Within AM05, Co1 Fe4 Pt5 in P4/mmm, #123 is found to have a net magnetization of 1.51 Bohr magnetons per atom.

zinc-blende GaN in F-43m was studied in SevenNet-0 (machine-learned potential), where its Vickers hardness HV from an empirical formula equals 12.84 GPa, its longitudinal wave velocity of the polycrystalline aggregate equals 7.081 km s⁻¹, its polycrystalline transverse sound velocity equals 3.790 km s⁻¹ and its θD from the mean sound velocity equals 554.5 K. In experiments on it, the Knoop hardness is 1830 kgf/mm², or 17.95 GPa (zincblende). In experiments on GaN (P63mc), the transverse speed of sound is 4.44 km/s (from the single-crystal elastic constants). In experiments on GaN (wurtzite, P63mc), the longitudinal speed of sound is 8 km/s and the Debye temperature is 600 K.

Within r²SCAN, Mn1 Pd2 in Pnma, #62 is found to have an electronic DOS in a window of about ±0.4 eV centered on the Fermi energy of 0.384 states/eV per atom and a largest local spin magnetic moment μ_spin of 4.082 μB. Experiment gives Mn1 Pd2 (Pnma) an ordered moment of 4 μB (orthorhombic, powder, for Mn, sample with 32 at% Mn, neutron diffraction).

AlB5N6 in Amm2 (at 6 GPa) was studied in GFN1-xTB (tight binding) (remark: doubtful), where its hole conductivity effective mass (directional harmonic mean) equals 1.799 mₑ.

Within rev-vdW-DF2, Br4 In1 Na1 in P3m1, #156 (under uniaxial strain of -1% in the [112̄0] direction) (remark: doubtful: the gap is so narrow that the bands may be crossed or inverted) is found to have a calculated band gap of 0.06 eV.

Within r2SCAN+rVV10, Ni2 Pr1 Si2 in I4/mmm, #139 is found to have a net magnetization of 0.43 Bohr magnetons per atom.

Hf1 Si4 Ti3 in Pm, #6 (ε_biax = +1% in the (001) plane, all other strains zero) was studied in GGA-PBE, where its electronic DOS in a window of about ±0.2 eV centered on the Fermi energy equals 0.290 states/eV per atom.

Al1 In3 P3 Sb1 in Amm2, #38 was studied in GGA-PBE, where its density equals 4.468 g/cm3, its mean nearest-neighbour distance equals 2.518 Å, its lattice parameter a equals 4.266 Å, its b equals 8.477 Å, its lattice parameter c equals 12.05 Å and its mean bond length between the In site and its 4 nearest neighbours equals 2.635 Å.

Within GGA-PBEsol, PtPdGe in I-4m2 is found to have a formation energy of -0.45 eV per atom.

Hf1 O6 Pb2 Sn1 in I4/m, #87 was studied in mBJ, where its average electron effective mass equals 0.37 mₑ.

Within r²SCAN, rock-salt HfN in Fm-3m is found to have a volume per atom of 11.5 Å^3/atom. Experimentally, HfN (Fm-3m) has a volume of 11.53 Å³/atom (diffraction).

Ag1 Cu1 In4 in I422, #97 was studied in MACE-MPA-0 (machine-learned potential) (remark: without LO-TO splitting), where its highest-frequency Γ mode without LO–TO splitting equals 160 cm-1.

hexagonal diamond Si was studied in GGA-PBE, where its Voigt–Reuss–Hill shear modulus equals 61.78 GPa, its Hill Young's modulus EH equals 150.3 GPa, its elastic stiffness coefficient c11 equals 181.2 GPa, its elastic stiffness coefficient c12 equals 48.35 GPa and its elastic stiffness coefficient c13 equals 32.76 GPa. When Si (Fd-3m) is measured, the shear modulus is 66.6 GPa (isotropic aggregate from single-crystal elastic data) and the Young's modulus is 161 GPa (polycrystal).

W2MoGe3Si3 in Cm was studied in GGA-PBEsol, where its shortest W nearest-neighbour distance equals 2.596 Å and its distance from tungsten to the furthest atom in its first coordination sphere equals 2.718 Å.

Within MACE-MPA-0 (machine-learned potential), Mg4 S1 Se1 Te2 in R3m, #160 (remark: without LO-TO splitting) is found to have a highest-frequency Γ mode without LO–TO splitting of 342 cm-1.

Within PET-OMat-S (machine-learned potential), C4 Nb3 Ta3 Ti2 in P3m1, #156 (under uniaxial strain of -1.5% in the [0001] direction) is found to have a ΔE vs. the undeformed cell of 3.321 meV per atom and an applied uniaxial stress (σ > 0 for tension) of -5.166 GPa.